Experimentally, Y2O3 (cubic, Ia-3) has a formation enthalpy of -1905 kJ/mol (298 K).
Task: estimate the DFT-PBE result for A-type Y2O3 [P-3m1].
Answer: formation energy from the elements -3.5 eV per atom

Task: estimate the RPBE result for TiNbGe2 [Cmmm] (remark: doubtful: it includes the strain energy of another functional's geometry).
Answer: formation energy from the elements -0.2 eV per atom

As measured, ZrS2 (P-3m1) has a formation enthalpy of -135.3 kcal/mol (298 K).
Task: estimate the SevenNet-l3i5 (machine-learned potential) result for zirconium disulphide [Pnma, No. 62].
Answer: formation energy from the elements -1.4 eV per atom

Task: estimate the PET-MAD-S 1.6 (machine-learned potential) result for CdHf [P4/nmm, No. 129].
Answer: formation energy from the elements -0.1 eV per atom

Task: estimate the PBE+D3 result for Hg₂STe [R3m, No. 160] (remark: doubtful: it includes the strain energy of another functional's geometry).
Answer: formation energy from the elements -0.1 eV per atom

In experiments on CoSi2 (Fm-3m), the formation enthalpy is -24.6 kcal/mol, or -0.356 eV/atom (298 K).
Task: estimate the PET-OMat-S (machine-learned potential) result for cobalt disilicide [P4/mmm, No. 123].
Answer: formation energy from the elements -0.3 eV per atom

As measured, GeSe2 (phase not stated) has a formation enthalpy of -90 kJ/mol (298 K).
Task: estimate the DFT-PBEsol result for germanium(IV) selenide [Fdd2, No. 43] (remark: doubtful: it includes the strain energy of another functional's geometry).
Answer: formation energy from the elements -0.2 eV per atom

Q: What does PET-OMat-S (machine-learned potential) give for L21 AlCo₂Cr?
A: The formation energy from the elements is -0.2 eV per atom.

Q: What does DFT-PBE give for SnV₁₂GeSi₂ [Fm3̄, No. 202]?
A: The formation energy from the elements is -0.3 eV per atom.

As measured, Cs2O (R-3m) has a formation enthalpy of -82.1 kcal/mol (298 K).
Q: What does SevenNet-l3i5 (machine-learned potential) give for anti-CdCl2-type cesium monoxide?
A: The formation energy from the elements is -1.0 eV per atom.

Q: What does rSCAN give for Mg2Ge2C2SeS [Fmm2]?
A: The formation energy from the elements is -0.1 eV per atom.

Q: What does DFT-PBEsol give for Nb₈CN₅ [C222, No. 21] (remark: doubtful: it includes the strain energy of another functional's geometry)?
A: The formation energy from the elements is -1.1 eV per atom.

Task: estimate the DFT-PBE result for ZrGe₂SiO₈ [Pmmm, No. 47].
Answer: formation energy from the elements -2.1 eV per atom

Task: estimate the PBE+D3(BJ) result for Sn₂STe₃ [P2/m, No. 10].
Answer: formation energy from the elements -0.2 eV per atom

Task: estimate the DFT-PBE result for perovskite BaZrS3 [Pnma] (remark: doubtful: it includes the strain energy of another functional's geometry).
Answer: formation energy from the elements -2.0 eV per atom

Task: estimate the DFT-PBE result for tetragonal lanthanum orthoniobate.
Answer: formation energy from the elements -3.2 eV per atom

Task: estimate the DFT-PBE result for AlGa5As6 [Cm].
Answer: formation energy from the elements -0.4 eV per atom

Q: What does DFT-PBEsol give for GeSi₄ [C2, No. 5]?
A: The formation energy from the elements is 0.0 eV per atom.

Q: What does WC give for MoW₂Si₆ [C2/m, No. 12] (remark: doubtful: it includes the strain energy of another functional's geometry)?
A: The formation energy from the elements is -0.5 eV per atom.

Q: What does DFT (LDA) give for monoclinic aluminum orthoniobate [C2/m, No. 12]?
A: The formation energy from the elements is -3.2 eV per atom.

In the lab, In3Ni2 (P-3m1) shows a formation enthalpy of -104 kJ/mol (at 298 K).
Task: estimate the DFT-PBEsol result for In₃Ni₂ [P3̄m1, No. 164].
Answer: formation energy from the elements -0.2 eV per atom

Task: estimate the r2SCAN+rVV10 result for a two-dimensional crystal of MoWS₂Te₂ [Cm, No. 8] (1L) (remark: doubtful: it includes the strain energy of another functional's geometry).
Answer: formation energy from the elements -0.5 eV per atom

Q: What does DFT-PBE give for In₃AlP₂As₂ [Fmm2, No. 42]?
A: The formation energy from the elements is -0.3 eV per atom.

Task: estimate the revPBE result for MoTi [Cmmm, No. 65].
Answer: formation energy from the elements -0.1 eV per atom